cubic strontium titanium oxide, neutral vacancy on the strontium sublattice, 40-atom cell | DFT (PBE) | calculated largest energy gap near the Fermi level 1.997 eV | calculated gap between the highest occupied and lowest unoccupied levels 0.000 eV; vs measured: undoped SrTiO3 (Pm-3m): band gap = 3.2 eV (bulk)
Hf3ZrS8 [P-3m1], Ta substituting for Hf (site 1 of 2), 1 in 9 | r2SCAN+rVV10 (remark: doubtful: the moment doesn't fit the electron count, so bands are partly filled on this k-mesh) | calculated largest energy gap near the Fermi level 0.902 eV | calculated gap between the highest occupied and lowest unoccupied levels 0.000 eV
ordered Ge2.5Si0.5N4 [F-43m], neutral silicon-on-germanium antisite (4-fold site), 28-atom cell | HSE06@PBE | calculated largest energy gap near the Fermi level 2.836 eV | calculated gap between the highest occupied and lowest unoccupied levels 2.836 eV
SnGeSiN4 [P2_1/m] | HSEsol | calculated largest energy gap near the Fermi level 3.168 eV | calculated gap between the highest occupied and lowest unoccupied levels 3.168 eV
β-beryllium monoxide, gallium atom occupying a beryllium lattice site, 1 in 16 | hybrid DFT (HSE06) | calculated largest energy gap near the Fermi level 5.437 eV | calculated gap between the highest occupied and lowest unoccupied levels 1.000 eV | total spin moment ms of the cell 0.968 μB | max. atomic spin moment ms 0.340 μB; vs measured: undoped BeO (adamantine): band gap = 10.5 eV (300 K)
SnGe3Si2N8 [Pm] | DFT (PBE) | calculated largest energy gap near the Fermi level 2.408 eV | calculated gap between the highest occupied and lowest unoccupied levels 2.408 eV
GeSi2 [P3m1] | PBE0 | calculated largest energy gap near the Fermi level 1.802 eV | calculated gap between the highest occupied and lowest unoccupied levels 1.802 eV
InGaSeTe, neutral Se-on-Te antisite in a sheet, 36-atom cell | HSE06@PBE | calculated largest energy gap near the Fermi level 1.308 eV | calculated gap between the highest occupied and lowest unoccupied levels 1.308 eV
ordered In0.5Al0.5N [P3m1] | PW91 | calculated largest energy gap near the Fermi level 1.076 eV | calculated gap between the highest occupied and lowest unoccupied levels 1.076 eV; vs measured: In0.5Al0.5N (alloy, wurtzite, P63mc): optical gap = 2.56 eV (film, sputtered on sapphire, degenerate n-type 10^20-10^21 cm-3, Burstein-Moss shifted)
ordered Hf0.75Ti0.25O2 [I-42m] | DFT (PBE) | calculated largest energy gap near the Fermi level 3.412 eV | calculated gap between the highest occupied and lowest unoccupied levels 3.412 eV
Pb2HfTiO6 [Cm], neutral vacancy on the oxygen sublattice (next to 1 Hf), 30-atom cell | DFT (PBE) | calculated largest energy gap near the Fermi level 1.203 eV | calculated gap between the highest occupied and lowest unoccupied levels 0.827 eV
ordered Mg0.2Zn0.8O [I-4m2], aluminum atom occupying a zinc lattice site (site 2 of 2), 12.5% Al | TPSS | calculated largest energy gap near the Fermi level 1.065 eV | calculated gap between the highest occupied and lowest unoccupied levels 0.000 eV; vs measured: Mg0.2Zn0.8O (wurtzite, P63mc): band gap = 3.58 eV (film, 300 K, UV-Vis transmittance and reflectance)
MgZnSSe [P3m1], neutral Mg interstitial, 36-atom cell | hybrid DFT (HSE06) | calculated largest energy gap near the Fermi level 1.523 eV | calculated gap between the highest occupied and lowest unoccupied levels 0.724 eV
GaAl4As5 [Imm2], neutral As-on-Al antisite (site 2 of 2), 30-atom cell | HSE06@PBE | calculated largest energy gap near the Fermi level 0.924 eV | calculated gap between the highest occupied and lowest unoccupied levels 0.924 eV
α-quartz SiO2 [P3121], neutral Li interstitial, 27-atom cell | PBEsol+D3 | calculated largest energy gap near the Fermi level 5.483 eV | calculated gap between the highest occupied and lowest unoccupied levels 0.000 eV; vs measured: undoped SiO2 (quartz, P3121): band gap = 9.0 eV (approximate)
HfO2 [P42/nmc], neutral O vacancy, 24-atom cell | LAK | calculated largest energy gap near the Fermi level 2.970 eV | calculated gap between the highest occupied and lowest unoccupied levels 1.916 eV; vs measured: HfO2 (phase not stated): band gap = 6.0 eV (gate dielectric)
BaCuB2O5 [C2], neutral vacancy on the oxygen sublattice (site 1 of 3), 27-atom cell | optB88-vdW | calculated largest energy gap near the Fermi level 2.445 eV | calculated gap between the highest occupied and lowest unoccupied levels 0.393 eV
ScInAl2O6 [R3], neutral indium-on-aluminum antisite (site 2 of 2), 40-atom cell | LAK | calculated largest energy gap near the Fermi level 4.433 eV | calculated gap between the highest occupied and lowest unoccupied levels 4.433 eV
Ag2AlGaTe4 [I-4] | PBE+D3(BJ) | calculated largest energy gap near the Fermi level 0.591 eV | calculated gap between the highest occupied and lowest unoccupied levels 0.591 eV
Pb2WMoO8 [C2], Ga substituting for Pb (site 1 of 2), 1 in 4 | DFT (PBE) | calculated largest energy gap near the Fermi level 1.239 eV | calculated gap between the highest occupied and lowest unoccupied levels 0.570 eV
Cd6SSe3Te2 [P3m1] | hybrid DFT (HSE06) | calculated largest energy gap near the Fermi level 0.937 eV | calculated gap between the highest occupied and lowest unoccupied levels 0.937 eV
Cu2ScGaO4 [P-3m1] | AM05 | calculated largest energy gap near the Fermi level 0.850 eV | calculated gap between the highest occupied and lowest unoccupied levels 0.850 eV
WMo3S8 [Pmm2], neutral W-on-Mo antisite (site 1 of 3), 24-atom cell | vdW-DF-cx | calculated largest energy gap near the Fermi level 0.884 eV | calculated gap between the highest occupied and lowest unoccupied levels 0.884 eV
ordered Ge0.25Si0.75 [Pm], aluminum atom occupying a germanium lattice site (site 1 of 3), 1 in 6 | DFT-LDA | calculated largest energy gap near the Fermi level 0.234 eV | calculated gap between the highest occupied and lowest unoccupied levels 0.000 eV